Simulation summary

zincblende MnTe
functional: r²SCAN
mass per unit volume: 4.82 g/cc
cohesive energy: 3.34 eV atom⁻¹
measured: MnTe (P63/mmc): cohesive energy = 585 kJ/mol, or 3.03 eV per atom (heats of formation); MnTe (α, NiAs type, P63/mmc): density = 6.08 g/cm³ (293 K, X-ray unit cell volume)

RuIrP [F-43m, cubic]
functional: r²SCAN
shear modulus of elasticity: 83 GPa
E: 228 GPa

Ta2Ni2BP [Pmn21], no spin
functional: GGA-PBE
mass per unit volume: 11.97 g/cc
cohesive energy: 6.61 eV atom⁻¹
DOS at E_F: 0.53 per eV per atom

GeVSe [Immm, orthorhombic]
functional: the learned potential PET-OMATPES, at its own relaxed structure and not DFT's
volume after relaxation with a machine learning potential: 16.50 Å^3/atom
MLIP formation energy (MLIP-relaxed structures): -0.398 eV atom⁻¹
ML-potential decomposition energy (negative if stable, all structures relaxed with the same potential): 222 meV/atom

Ca4Fe3TaO12 [P-1, triclinic]
functional: r²SCAN+U
formation energy per atom: -2.62 eV atom⁻¹

Eu2PI [R-3m, rhombohedral]
functional: GGA-PBE
mass per unit volume: 6.06 g/cc
ΔE vs. competing phases: -52 meV/atom
cohesive energy: 3.62 eV atom⁻¹
DOS at E_F: 0.62 per eV per atom

ScTeI [Pmmn, orthorhombic]
functional: r²SCAN+rVV10
net magnetic moment μ: 0.00 μB per atom

corundum-type Mg4Ta2O9
functional: r²SCAN
cell volume per atom: 10.8 Å^3/atom
measured: volume = 10.82 Å³/atom (diffraction)

AgAs2O6 [C2/c]
functional: r²SCAN
mass per unit volume: 5.91 g/cc
ΔE vs. competing phases: -30 meV/atom
cohesive energy: 3.90 eV atom⁻¹

CdF2 [P63/mmc, hexagonal]
functional: HSE
calculated lowest direct bandgap: 4.51 eV
mass per unit volume: 6.72 g/cc
ΔE vs. competing phases: 206 meV/atom
measured: CdF2 (Fm-3m): smallest direct gap = 8.4 eV, density = 6.33 g/cm³ (298 K)

RbBiTi2O6 [R3m, rhombohedral]
functional: r²SCAN+rVV10
formation energy per atom: -2.66 eV atom⁻¹

RhTe6I3 [R-3c, rhombohedral]
functional: r²SCAN+D4
mass per unit volume: 5.94 g/cc
ΔE vs. competing phases: -38 meV/atom